[SevenNet-0 (machine-learned potential)] orthorhombic Hf2SnO6 (Immm, orthorhombic) (remark: without LO-TO splitting): highest optical phonon frequency at Γ = 644 cm⁻¹
[r2SCAN meta-GGA] MnZn3 (Pm-3m) (remark: not the ground state; doubtful; without LO-TO splitting): highest optical phonon frequency at Γ = 228 cm⁻¹
[DFT (PBEsol)] Ca2BiTaO6 (Pmm2) (remark: without LO-TO splitting): highest optical phonon frequency at Γ = 798 cm⁻¹
[PET-OMat-S (machine-learned potential)] RuS2 (Pa-3), on the lattice of RuSe2 (remark: without LO-TO splitting): highest optical phonon frequency at Γ = 319 cm⁻¹
[PET-MAD-S 1.6 (machine-learned potential)] tetragonal Cs3Ag2Cl5 (P4/mmm, tetragonal) (remark: without LO-TO splitting): highest optical phonon frequency at Γ = 210 cm⁻¹
[MACE-MPA-0+D3(BJ) (machine-learned potential)] trigonal zirconium diselenide (P-3m1, trigonal) (remark: without LO-TO splitting): highest optical phonon frequency at Γ = 228 cm⁻¹
[PET-OMAD-S+D3(BJ) (machine-learned potential)] trigonal BaAlSiH (P3m1, trigonal) (remark: without LO-TO splitting): highest optical phonon frequency at Γ = 1228 cm⁻¹
[MACE-MPA-0 (machine-learned potential)] tetragonal HfZr2TiO8 (I-42m, tetragonal), -1% biaxial strain in the (110) plane (remark: without LO-TO splitting): highest optical phonon frequency at Γ = 720 cm⁻¹
[SevenNet-0+D3(BJ) (machine-learned potential)] Ti2N2O (Cmc21) (remark: without LO-TO splitting): highest optical phonon frequency at Γ = 739 cm⁻¹
[r2SCAN meta-GGA] In6PAs5 (P3m1), -2.4% biaxial strain in the (0001) plane (remark: without LO-TO splitting): highest optical phonon frequency at Γ = 324 cm⁻¹
[SevenNet-l3i5 (machine-learned potential)] cubic IrSn2 (Fm-3m, cubic) (remark: without LO-TO splitting): highest optical phonon frequency at Γ = 93 cm⁻¹
[PET-OMAD-S (machine-learned potential)] tetragonal La2AgPbSb4 (P-4m2, tetragonal) (remark: without LO-TO splitting): highest optical phonon frequency at Γ = 138 cm⁻¹
[PET-OMat-S (machine-learned potential)] tetragonal AlCo6InN2 (P4/mmm, tetragonal) (remark: without LO-TO splitting): highest optical phonon frequency at Γ = 637 cm⁻¹
[MACE-MPA-0 (machine-learned potential)] tetragonal ordered Zn0.5Cd0.5O (P4/mmm, tetragonal), +3.6% biaxial strain in the (100) plane (remark: without LO-TO splitting): highest optical phonon frequency at Γ = 387 cm⁻¹
[PET-MAD-S 1.6 (machine-learned potential)] monoclinic Pt4SiHf3 (Pm, monoclinic) (remark: without LO-TO splitting): highest optical phonon frequency at Γ = 355 cm⁻¹
[PET-OMat-S (machine-learned potential)] trigonal TaHfSi (P3212, trigonal) (remark: without LO-TO splitting): highest optical phonon frequency at Γ = 292 cm⁻¹
[r2SCAN meta-GGA] cubic titanium orthosilicate (F-43m, cubic) (remark: without LO-TO splitting): highest optical phonon frequency at Γ = 1098 cm⁻¹
[DFT-LDA] rhombohedral Ga2STe2 (R3m, rhombohedral) (remark: without LO-TO splitting): highest optical phonon frequency at Γ = 273 cm⁻¹
[Stillinger-Weber (force field)] Cd4SSe2Te (P3m1), +2% biaxial strain in the (0001) plane (remark: without LO-TO splitting): highest optical phonon frequency at Γ = 342 cm⁻¹
[DFT (PBEsol)] WC-type molybdenum mononitride (P-6m2, hexagonal), +2.4% biaxial strain in the (0001) plane (remark: without LO-TO splitting): highest optical phonon frequency at Γ = 488 cm⁻¹
[PET-OMat-S (machine-learned potential)] Hf2W2CN3 (P-6m2) (remark: without LO-TO splitting): highest optical phonon frequency at Γ = 606 cm⁻¹
[PET-OMat-S (machine-learned potential)] orthorhombic FeCoPtNi (Pmmm, orthorhombic) (remark: without LO-TO splitting): highest optical phonon frequency at Γ = 239 cm⁻¹
[DFT (PBEsol)] tetragonal tin disulfide (P42/mnm, tetragonal) (remark: without LO-TO splitting): highest optical phonon frequency at Γ = 360 cm⁻¹ [lab value: SnS2 (P-3m1): highest zone-centre phonon 339 cm⁻¹ (single crystal, room-temperature far-infrared reflectivity)]
[DFT (PBE)] rhombohedral Sc2AlN3 (R3, rhombohedral) (remark: without LO-TO splitting): highest optical phonon frequency at Γ = 682 cm⁻¹